DFT results

crystal & symmetry & case & method & remark & result & observed \\
\hline
diantimony triselenide & - & 2D slab & PBE & - & mean in-plane Young's modulus of the sheet 65.69 N/m & - \\
cubic barium zirconium oxide & Pm-3m & - & r2SCAN & - & calculated band gap 3.73 eV & band gap 4.74 eV (cubic perovskite, UV-visible transmittance) \\
MoCoSi & F-43m & - & optB88-vdW & - & lowest optical phonon at the zone centre (negative if imaginary) 271.4 cm⁻¹ & - \\
cubic sodium metatantalate & Pm-3m & - & PBE & doubtful & mean electron mass 0.41 electron masses & - \\